Al3PAs2 [I-4m2] (+3.6% uniaxial strain along [001]) was studied in PET-OMat-S (machine-learned potential), where its V/N equals 22.9 Å^3/atom. Within PBE, Co3ZnSi5 [#156] (biaxially strained by +2.4% in the (0001) plane) is found to have a lattice parameter a of 3.878 angstrom, a cell parameter along the c axis of 9.342 angstrom, a crystal density of 5.220 g/cm3, a mean nearest-neighbor separation of 2.318 angstrom, a distance from zinc to the closest atom in its first coordination shell of 2.402 angstrom and a longest center-to-vertex distance in the Zn coordination polyhedron of 2.781 angstrom. A sheet of In2GaSe3 (-1% uniaxial strain along a shortest lattice vector) was studied in PBEsol, where its computed direct band gap equals 1.823 eV. Within PBE+D3(BJ), W2S3Se [#8] (1 GPa) (remark: doubtful) is found to have a conduction-band effective mass of 0.49 m_e. Within SevenNet-l3i5 (machine-learned potential), K3Ta2NbO9 [#123] ([100]–[001] shear strain: +4.5%) (remark: without LO-TO splitting) is found to have a top zone-centre optical mode of 785 1/cm. GeZrN2 [#187] was studied in PBEsol, where its crystal density equals 6.463 g/cm3, its lattice parameter a equals 3.138 angstrom, its cell parameter along the c axis equals 5.779 angstrom and its Ge-site bond length averaged over the 6 nearest neighbours equals 2.413 angstrom. Within PBEsol, ScGa3N4 [#221] (biaxially strained by +1.5% in the (110) plane) (remark: doubtful) is found to have a lowest zone-center optical phonon frequency (negative if imaginary) of 61.38 1/cm. CuGaSeTe [#9] (biaxially strained by -1% in the (100) plane) was studied in PET-OMAD-S (machine-learned potential), where its V/N equals 23.8 Å^3/atom. Within PBE, MgZnO2 [#160] (+1.6% equibiaxial strain in (0001), other strain components zero) (remark: without LO-TO splitting) is found to have a top zone-centre optical mode of 510 1/cm. Ga3Al2As3Sb2 [#119] (6 GPa) was studied in PBE, where its V/N equals 24.0 Å^3/atom. zirconium titanate [#65] (-1.5% uniaxial deformation along [001]) was studied in rigid-ion Morse (force field) (remark: without LO-TO splitting), where its top zone-centre optical mode equals 915 1/cm. As measured, unstrained ZrTiO4 (alloy, Pbcn) has a highest zone-centre phonon of 799 cm⁻¹ (Raman spectroscopy). TiNbN2 [#123] was studied in PBEsol, where its V/N equals 9.9 Å^3/atom.